According to rev-vdW-DF2, cubic UO₂ has an atomic volume of 13.1 Å^3/atom. Experiment gives it a volume of 13.63 Å³/atom (diffraction).
At the HSEsol level, trigonal Bi₂Cs₃I₆Cl₃ in P-3m1, no. 164 shows a ΔE_f of -1.22 eV per atom.
At the optB88-vdW level, D022 TiAl3 in I4/mmm shows a length of lattice vector a of 3.840 Å and a c-axis length of 8.631 Å. Measurements on it find a = 3.85, c = 8.6 Å (TiAl3 type (DO22)).
According to vdW-DF3-opt2, trigonal MnI₂ in P-3m1, no. 164 has a length of lattice vector a of 4.087 Å and a c-axis length of 6.712 Å. As measured, it has a = 4.16, c = 6.82 Å (CdI2 type).